DFT results

When HgZn4As3 (P4/mmm) is calculated with PET-OMAD-S (machine-learned potential) (remark: without LO-TO splitting), the top optical phonon is 203 cm⁻¹.

When VSi (Cmmm) (keeping the TiSi lattice) is calculated with GGA-PBEsol (remark: without LO-TO splitting), the top optical phonon is 336 cm⁻¹.

We ran PET-OMAD-S (machine-learned potential) on Zr2Ti2CN3 (R3m) (remark: without LO-TO splitting) and found that its top optical phonon is 639 cm⁻¹.

We ran GGA-PBE on Y2O3 (P-3m1) (on the lattice of La2O3) (remark: without LO-TO splitting) and found that its top optical phonon is 406 cm⁻¹. As measured, unstrained Y2O3 (Ia-3) has a highest zone-centre phonon of 592 cm⁻¹ (powder, Raman).